Simulation summary

- L12 TaCo3 (Pm-3m, No. 221), biaxially strained by -1.5% in the (110) plane: BLYP density of states within about 0.2 eV of the Fermi level 0.998 states/eV per atom, mean Fermi velocity 2.517 10⁵ m/s, energy relative to the unstrained cell 7.882 meV/atom, mean in-plane stress, positive in tension -6.853 GPa
- SnSe2 (Fd-3m): DFT-LDA energy of formation -0.32 eV/atom; vs measured: SnSe2 (P-3m1): formation enthalpy = -0.43 eV/atom (298 K, thermochemical tables)